[r²SCAN] SrIr2In9 (P6/mmm): lattice constant a = 8.926 Å, lattice constant c = 4.251 Å
[HSE06] MgLa₂MnO₆ (R-3): net magnetic moment = 0.30 μB per atom
[PET-OMat-S (machine-learned potential)] Mn₂Co₃PtNi₂ (Cmmm): bulk modulus = 157 GPa
[HSE12s] scheelite LuVO₄ (101), 13.5 Å thick layer: calculated band gap = 4.82 eV [lab value: bulk LuVO4 (I41/amd): band gap 3.8 eV (single crystal)]
[HSE06] Rb₂SnBrCl₅ (I4mm): formation energy = -1.54 eV per atom
[SevenNet-l3i5 (machine-learned potential)] BaZrGeO₅ (C2/c), neutral vacant Ba site (Va(Ba)), 32-atom host supercell, chemical potentials taken from the elemental phases: formation energy = 8.89 eV
[HSE06] NbAu₂ (P6/mmm), Cd replacing Nb (Cd(Nb)), 1 out of 9 (remark: doubtful): substitution energy = 0.88 eV
[HSE06] Mg4RhPd2Ag (R-3m), neutral Pd vacancy, 32-atom cell, from the pure elements (remark: doubtful: it includes the strain energy of another functional's geometry): formation energy = 1.98 eV
[LDA] Ru₃Ir (0001) (P6₃/mmc), 8.6 Å thick layer (remark: doubtful: it includes the strain energy of another functional's geometry): surface energy = 3.16 J/m²
[HSE06] MgCd₃Zn₂O₆ (R3), Hg replacing Cd (Hg(Cd)), 1 out of 12: calculated widest gap near the Fermi level = 1.677 eV, calculated gap between filled and empty levels = 1.677 eV
[LDA] MgRuO₄ (001) (P2₁/c), 10.0 Å thick layer: calculated band gap = 0.00 eV
[r²SCAN] Yb3Cu4Si4 (C2/m), neutral Yb vacancy (12-fold site), 33-atom cell (remark: doubtful: the average over energy may be far from the value at the Fermi level itself, and can even change the other way): density of states within about 0.4 eV of the Fermi level = 2.881 states/eV per atom
[HSE06] SrPd₂Si₂ (100) (I4/mmm), 6.4 Å thick layer: work function = 3.54 eV
[r²SCAN] gamma2-Mn5Al8 (R3m), Cu substituting for Mn (next to 7 Al and 5 Mn), 1 in 10: density of states within about 0.4 eV of the Fermi level = 0.475 states/eV per atom, spin polarisation near the Fermi level = -24.88 %, net spin moment of the cell = 24.92 μB, largest spin moment on one atom = 3.370 μB
[HSE06+D3(BJ)] La₂SeF₂Cl₂ (R-3m), neutral Se self-interstitial (Seᵢ), 28-atom host supercell, chemical potentials taken from the elemental phases (remark: doubtful: it includes the strain energy of another functional's geometry): formation energy = 1.82 eV
[HSE12s] Mg₃La₃AuIn₂ (P31m), Al replacing In (Al(In)), 1 out of 12: density of states within about 0.4 eV of the Fermi level = 0.722 states/eV per atom
[SCAN+rVV10] BiInSb₂Se₆ (Cm), freestanding sheet, 2L (remark: doubtful): electron affinity = 4.72 eV
[HSE06] Cu3PSe4 (Pmn21), Re substituting for Cu (site 1 of 2), 1 in 12: calculated widest gap near the Fermi level = 0.479 eV, calculated gap between filled and empty levels = 0.479 eV [lab value: undoped Cu3PSe4 (Pmn21): band gap 1.4 eV (powder, 295 K, diffuse reflectance)]
[PBEsol] Nb₃Si₂ (P4/mbm), As replacing Si (As(Si)), 1 out of 12: density of states within about 0.4 eV of the Fermi level = 0.609 states/eV per atom
[PET-OMat-S (machine-learned potential)] Hf₃Zr₃Ti₂N₈ (Cm), neutral Zr on the Ti site (Zr(Ti)) (site 2 of 2), 48-atom host supercell, chemical potentials taken from the elemental phases: formation energy = -0.19 eV
[rev-vdW-DF2] HfNi₂Si₃ (C2/m), neutral interstitial C atom (Cᵢ), 48-atom host supercell, chemical potentials taken from the elemental phases (remark: doubtful: it includes the strain energy of another functional's geometry): formation energy = 2.19 eV
[PBEsol] WMoIrAg (Pmm2), neutral Ag vacancy (next to 4 Ag, 2 Mo and 6 W), 32-atom cell: density of states within about 0.4 eV of the Fermi level = 0.772 states/eV per atom
[r2SCAN+SOC] Zr3GaSe (Cmcm): density of states within about 0.4 eV of the Fermi level = 0.635 states/eV per atom
[LDA] Au₇AgIn₆Sn₂ (Pmm2): density of states within about 0.4 eV of the Fermi level = 0.328 states/eV per atom
[rVV10] Zr₅S₂Se₈ (C2/m), neutral vacant S site (Va(S)), 30-atom host supercell, chemical potentials taken from the elemental phases: formation energy = 3.57 eV
[HSE06] Pb₄Cd₃S₇ (Cm), neutral interstitial H atom (Hᵢ), 42-atom host supercell, chemical potentials taken from the elemental phases (remark: doubtful: it includes the strain energy of another functional's geometry): formation energy = 1.65 eV
[HSE06] SrMg₂H₆ (P4/mmm), Au replacing Mg (Au(Mg)), 1 out of 8: calculated gap between filled and empty levels = 0.538 eV, net spin moment of the cell = 1 μB, largest spin moment on one atom = 0.273 μB
[PBEsol] Ti₄RhCo (P4/mmm), neutral Rh on the Co site (Rh(Co)), supercell size: 24 atoms: density of states within about 0.4 eV of the Fermi level = 0.763 states/eV per atom, spin polarisation near the Fermi level = 0.50 %
[HSE06+D3(BJ)] TaNb₂MoS₈ (P-6m2): density of states within about 0.4 eV of the Fermi level = 0.184 states/eV per atom, spin polarisation near the Fermi level = -64.41 %, largest spin moment on one atom = 0.617 μB
[DD-r2SCANH] Na₂ZnGe₂S₆ (Cc), Li replacing Na (Li(Na)) (6-fold site), 1 out of 8: calculated widest gap near the Fermi level = 4.251 eV, calculated gap between filled and empty levels = 4.251 eV [lab value: undoped Na2ZnGe2S6 (Cc): band gap 3.25 eV]
[PBEsol+DMFT] Fe₂AlB₂ MAB phase, Mn replacing Fe (Mn(Fe)), 1 out of 10: largest lasting moment of a d shell in the paramagnet = 0.687 μB, largest instantaneous moment of a d shell = 1.946 μB
[r²SCAN] Au₃Sb₂ (P2₁/c), neutral Sb on the Au site (Sb(Au)) (4-fold site), Sb-rich case, periodic cell with 30 atoms (remark: doubtful: it includes the strain energy of another functional's geometry): formation energy = 0.85 eV